Simulation summary

| compound | symmetry | system | functional | remark | result | measured |
|---|---|---|---|---|---|---|
| AgScMoO5 | Pnma | - | r²SCAN | - | volume 13.7 Å³/atom | - |
| CdInSbTe | R3m | - | HSE06, with r2SCAN's spin-orbit correction | - | computed band gap in the cell 0.59 eV | - |
| c-boron monoarsenide | - | - | r²SCAN | - | volume 13.7 Å³/atom | volume = 13.63 Å³/atom (diffraction) |
| ordered Sr0.8Ca0.2O | I4/m | - | diffusion Monte Carlo on cohesion (with LDA's fixed nodes, against r2SCAN) | - | correction by diffusion Monte Carlo to the cohesive energy -0.08 eV per atom | - |
| NaTiHg | P2_1/c | - | r²SCAN | the magnetic order is undecided | largest atomic moment 0.32 μB; magnetisation 0.00 T; size of the spin polarisation at Fermi level 0.00 %; lead of parallel spins over the best other order -1 meV per magnetic atom | - |
| Y2Mn2Cm2O5Te2F2 | C2 | - | r²SCAN | - | largest altermagnetic splitting 0.31 eV; mean altermagnetic splitting 0.065 eV; lead of the best altermagnetic order over the best other 2.1 meV per magnetic atom | - |
| LaCoC | P4/mmm | double counting: fixed, bands: pbesol, kelvin: 600 | PBEsol+DMFT at 600 K with a fixed double counting, paramagnetic | - | paramagnet's gap by DMFT 0.0 eV; mass enhancement by DMFT 2.57; electronic heat capacity coefficient γ by DMFT, per formula unit 28.9 mJ/(mol K²); paramagnet's largest lasting local moment along one axis by DMFT 0.74 μB; largest instantaneous local moment along one axis by DMFT 1.57 μB | - |
| Zr2RuO6 | P2_1/c | - | r²SCAN | - | formation energy -2.78 eV/atom | - |
| ordered Ga0.8Al0.2As | R3m | - | r²SCAN | - | volume 22.8 Å³/atom | - |
| Pt2Cd2In3(111) slab | Cmc2_1 | - | r²SCAN | - | surface energy 0.80 J/m2 | - |
| Ti5Co2ZnC5 | P4/mmm | - | GGA-PBEsol | - | density 5.95 g/cm³; energy above competing phases 49 meV/atom; states at Fermi level 0.46 per eV per atom | - |
| InThMo2N5 | Pm | - | r²SCAN | - | formation energy -0.73 eV/atom | - |